Simulation summary

[PBE] rhombohedral Ge3Hf3N8 (R3), N-site C (next to 3 Ge), 1/16 substitution (remark: doubtful): calculated maximum gap around the Fermi energy = 0.788 eV, calculated E_gap (HOMO-LUMO) = 0.788 eV
[r2SCAN0] orthorhombic BPS4 (I222), +2.4% biaxial strain in the (001) plane: calculated maximum gap around the Fermi energy = 3.912 eV, calculated E_gap (HOMO-LUMO) = 3.912 eV [experimental value: unstrained BPS4 (alloy, Ibam): band gap = 3.3 eV (UV-vis-NIR spectroscopy)]
[HSEsol] tetragonal ordered Hg0.5Cd0.5S0.5Te0.5 (P-4m2), neutral Te vacancy defect (next to 4 Hg), 32-atom simulation cell: calculated maximum gap around the Fermi energy = 1.114 eV, calculated E_gap (HOMO-LUMO) = 1.114 eV
[PBE0] pyrite-type CdS2 (Pa-3): calculated maximum gap around the Fermi energy = 2.945 eV, calculated E_gap (HOMO-LUMO) = 2.945 eV
[r2SCAN] tetragonal O4TaY (I-4m2), neutral O vacancy defect (next to 2 Ta), 30-atom simulation cell: calculated maximum gap around the Fermi energy = 3.084 eV, calculated E_gap (HOMO-LUMO) = 0.173 eV [experimental value: O4TaY (phase not stated): optical gap = 5.1 eV (undoped, absorption and luminescence spectra)]
[r2SCAN] ilmenite-type MnNiO3 (remark: not the ground state): calculated maximum gap around the Fermi energy = 1.379 eV, calculated E_gap (HOMO-LUMO) = 1.379 eV [experimental value: MnNiO3 (rhombohedral, R-3): band gap = 2.2 eV (nanostructure, UV-visible absorption)]
[HSE03] rhombohedral BBe2CsF2O3 (R32), O-site Cl, 1/12 substitution: calculated maximum gap around the Fermi energy = 6.505 eV, calculated E_gap (HOMO-LUMO) = 0.478 eV, net spin magnetization integrated over the cell = 1 Bohr magnetons, maximum spin magnetic moment on a single atom = 0.140 Bohr magnetons [experimental value: undoped BBe2CsF2O3 (R32): optical gap = 8.23 eV (UV absorption edge)]
[r2SCAN] K2RbCl3 (I4/mmm): calculated maximum gap around the Fermi energy = 5.818 eV, calculated E_gap (HOMO-LUMO) = 5.818 eV
[HSE06@PBE] InGaO3 (R32), neutral In vacancy, 40-atom cell: calculated maximum gap around the Fermi energy = 1.151 eV, calculated E_gap (HOMO-LUMO) = 0.550 eV, net spin magnetization integrated over the cell = 3 Bohr magnetons, maximum spin magnetic moment on a single atom = 0.309 Bohr magnetons [experimental value: undoped InGaO3 (β-Ga2O3 type, C2/m): band gap = 3.3 eV (approximate)]
[PBE+D3(BJ)] 15R-CSi: calculated maximum gap around the Fermi energy = 1.951 eV, calculated E_gap (HOMO-LUMO) = 1.951 eV [experimental value: band gap = 3.02 eV (15R)]
[HSE06] tetragonal As2Mg3 (P4_2/nmc): calculated maximum gap around the Fermi energy = 1.927 eV, calculated E_gap (HOMO-LUMO) = 1.927 eV [experimental value: As2Mg3 (cubic, Ia-3): band gap = 2.6 eV]
[HSEsol] cubic spinel Ga2O4Zn, neutral Ga vacancy defect, 28-atom simulation cell: calculated maximum gap around the Fermi energy = 2.216 eV, calculated E_gap (HOMO-LUMO) = 0.000 eV, net spin magnetization integrated over the cell = 3 Bohr magnetons, maximum spin magnetic moment on a single atom = 0.433 Bohr magnetons
[optB86b-vdW] trigonal ordered W0.5Mo0.5Se2 (P-3m1): calculated maximum gap around the Fermi energy = 0.858 eV, calculated E_gap (HOMO-LUMO) = 0.858 eV [experimental value: W0.5Mo0.5Se2 (monolayer, P63/mmc): optical gap = 1.65 eV (monolayer, 12 K, photoluminescence)]
[HSE06@PBE] chalcopyrite AgAlS2, Al-site Ga, 1/8 substitution: calculated maximum gap around the Fermi energy = 3.019 eV, calculated E_gap (HOMO-LUMO) = 3.019 eV [experimental value: undoped AgAlS2 (chalcopyrite, I-42d): band gap = 3.13 eV]
[PBE+D3(BJ)] monoclinic AlAs3Ga5P3 (Pm): calculated maximum gap around the Fermi energy = 0.927 eV, calculated E_gap (HOMO-LUMO) = 0.927 eV
[PBEsol] orthorhombic KNbO3, -1% biaxial strain in the (100) plane: calculated maximum gap around the Fermi energy = 1.783 eV, calculated E_gap (HOMO-LUMO) = 1.783 eV
[r2SCAN] monoclinic ordered Si0.5Ge2.5N4 (Cc), neutral Ge vacancy defect (site 3 of 5), 28-atom simulation cell: calculated maximum gap around the Fermi energy = 1.786 eV, calculated E_gap (HOMO-LUMO) = 0.290 eV
[r2SCAN] trigonal AlAs3In2 (P3m1), As-site Se (site 5 of 6), 1/24 substitution: calculated maximum gap around the Fermi energy = 0.535 eV, calculated E_gap (HOMO-LUMO) = 0.000 eV
[PBE0@PBE] sphalerite TeZn: calculated maximum gap around the Fermi energy = 2.747 eV, calculated E_gap (HOMO-LUMO) = 2.747 eV [experimental value: band gap = 2.39 eV (2 K)]
[PBEsol] rhombohedral ordered ScAl0.5Ga0.5O3 (R3), Sc-site Ca (site 2 of 2), 1/8 substitution: calculated maximum gap around the Fermi energy = 4.592 eV, calculated E_gap (HOMO-LUMO) = 0.000 eV
[LAK] trigonal ordered In0.5Al0.5P0.5As0.5 (P3m1), neutral Al antisite on the In site (site 3 of 3), 36-atom simulation cell: calculated maximum gap around the Fermi energy = 1.850 eV, calculated E_gap (HOMO-LUMO) = 1.850 eV
[LDA] HgZn3S4 (Pm), neutral Zn vacancy (site 3 of 3), under +2% of biaxial strain in the (010) plane ({11-20} on the underlying hexagonal axes), 32-atom cell: calculated maximum gap around the Fermi energy = 1.033 eV, calculated E_gap (HOMO-LUMO) = 0.000 eV
[HSE06@PBE] monoclinic ordered Ge0.25Si0.75O2 (C2): calculated maximum gap around the Fermi energy = 6.758 eV, calculated E_gap (HOMO-LUMO) = 6.758 eV
[PBE+D3] orthorhombic ordered Ga0.75Al0.25Sb (Pmm2), Sb-site Te (next to 2 Al and 2 Ga), 1/16 substitution: calculated maximum gap around the Fermi energy = 0.277 eV, calculated E_gap (HOMO-LUMO) = 0.000 eV
[PBEsol] trigonal GaGeHSr (P3m1), Sr-site Na, 1/9 substitution: calculated maximum gap around the Fermi energy = 0.521 eV, calculated E_gap (HOMO-LUMO) = 0.000 eV
[HSE03] cubic O3SrTi, neutral O interstitial, 40-atom simulation cell: calculated maximum gap around the Fermi energy = 2.519 eV, calculated E_gap (HOMO-LUMO) = 2.519 eV, net spin magnetization integrated over the cell = 2 Bohr magnetons, maximum spin magnetic moment on a single atom = 1.246 Bohr magnetons [experimental value: undoped O3SrTi (perovskite, Pm-3m): band gap = 3.3 eV]
[PBEsol] monoclinic ordered Hf0.25Ti0.75O2 (Pm): calculated maximum gap around the Fermi energy = 2.924 eV, calculated E_gap (HOMO-LUMO) = 2.924 eV
[r2SCAN+D3(BJ)] demicheleite-(Cl) (BiClS), neutral Bi vacancy defect, 24-atom simulation cell: calculated maximum gap around the Fermi energy = 0.746 eV, calculated E_gap (HOMO-LUMO) = 0.578 eV [experimental value: undoped BiClS (Pnma): band gap = 1.89 eV (experimental value quoted from Springer Materials)]
[HSE06@PBE] rhombohedral Al5GaN6 (R3), neutral Ga antisite on the Al site (site 3 of 3), 48-atom simulation cell: calculated maximum gap around the Fermi energy = 4.838 eV, calculated E_gap (HOMO-LUMO) = 4.838 eV
[PBEsol] hexagonal CFKO3Sr (P-6m2), O-site P, 1/18 substitution: calculated maximum gap around the Fermi energy = 2.343 eV, calculated E_gap (HOMO-LUMO) = 0.659 eV [experimental value: undoped CFKO3Sr (P-6m2): optical gap = 6.36 eV (single crystal, UV transmission cut-off wavelength)]
[HSEsol] trigonal Cd3Mg3SeTe5 (P3m1), Mg-site Ga (site 2 of 3), 1/9 substitution (remark: doubtful): calculated maximum gap around the Fermi energy = 0.971 eV, net spin magnetization integrated over the cell = 0.500 Bohr magnetons, maximum spin magnetic moment on a single atom = 0.137 Bohr magnetons
[HSE06@PBE] triclinic O2Si (P1), neutral Si vacancy defect (site 3 of 4), 24-atom simulation cell: calculated maximum gap around the Fermi energy = 3.497 eV, calculated E_gap (HOMO-LUMO) = 1.794 eV, net spin magnetization integrated over the cell = 2 Bohr magnetons, maximum spin magnetic moment on a single atom = 0.462 Bohr magnetons [experimental value: undoped O2Si (phase not stated): band gap = 9.0 eV (300 K)]